Ni(001) slab, thickness t = 10.4 Å by WC (remark: doubtful) => magnetization M 0.64 Bohr magnetons per atom
FeO (P42/mmc) by DFT (PBEsol) (remark: not the ground state) => magnetization M 1.07 Bohr magnetons per atom
orthorhombic CoRh(010) slab (Amm2), thickness t = 5.5 Å by DFT (PBEsol) => magnetization M 1.18 Bohr magnetons per atom
orthorhombic FeNi$_3$(100) slab (Pmmn), thickness t = 4.1 Å by DFT (PBE) => magnetization M 1.26 Bohr magnetons per atom
monoclinic AgCo$_2$Pd (P2/m) by DFT-LDA => magnetization M 0.92 Bohr magnetons per atom
Cr2F3Cl3 (R3), sheet, 1 layer by rev-vdW-DF2 => magnetization M 0.75 Bohr magnetons per atom
orthorhombic Co$_5$Fe$_6$Ni (Cmmm) by DFT (PBEsol) => magnetization M 2.14 Bohr magnetons per atom
NbMn (Cmmm) by DFT-LDA => magnetization M 0.21 Bohr magnetons per atom
tetragonal rutile O$_2$V by DFT (PBEsol) => magnetization M 0.33 Bohr magnetons per atom
monoclinic Fe$_2$GaN (P2$_1$) by DFT (PBEsol) => magnetization M 0.47 Bohr magnetons per atom
cubic FePbRu$_2$ (Fm$\bar{3}$m) by DFT-LDA => magnetization M 1.02 Bohr magnetons per atom
cubic InNi$_2$Re (Fm$\bar{3}$m) by DFT (PBEsol) => magnetization M 0.38 Bohr magnetons per atom
orthorhombic MnP (Pnma) by DFT-LDA => magnetization M 0.68 Bohr magnetons per atom; vs experimental value: net moment 0.645 μB/atom (roughly, in the ferromagnetic phase, which becomes helical below 50 K)
tetragonal CoIr (P4/mmm) by DFT-LDA => magnetization M 0.32 Bohr magnetons per atom
orthorhombic La$_2$NiO$_4$ (Fmmm) by revPBE => magnetization M 0.18 Bohr magnetons per atom
B20 MnSi(001) slab, thickness t = 8.9 Å by WC => magnetization M 0.76 Bohr magnetons per atom
tetragonal CoFe$_2$Pd(110) slab (P4/mmm), thickness t = 5.8 Å by DFT-LDA => magnetization M 1.97 Bohr magnetons per atom
half-Heusler NiMnSb (F-43m) by DFT (r2SCAN) => magnetization M 1.34 Bohr magnetons per atom; vs experimental value: saturation moment per atom 1.33 μB (C1_b half-Heusler)
L12 Ni$_3$Pt by DFT (PBEsol) => magnetization M 0.60 Bohr magnetons per atom; vs experimental value: saturation moment per atom 0.415 μB (Cu3Au type, 0 K, ordered state)
trigonal AsEuPZn$_2$(11$\bar{2}$0) slab (P3m1), thickness t = 4.1 Å by DFT (PBEsol) => magnetization M 1.40 Bohr magnetons per atom
monoclinic Co$_4$Ni$_8$PdPt (P2/m) by DFT (PBEsol) => magnetization M 0.91 Bohr magnetons per atom
PdNi (Pmmn), (100) surface, 8.1 Å film by vdW-DF-cx => magnetization M 0.54 Bohr magnetons per atom
hexagonal MnSb(11$\bar{2}$0) slab (P6$_3$/mmc), thickness t = 8.0 Å by DFT (PBEsol) => magnetization M 1.59 Bohr magnetons per atom
alpha-Sr2VO4 (I4/mmm), (001) surface, 6.3 Å film by hybrid DFT (HSE06) => magnetization M 0.14 Bohr magnetons per atom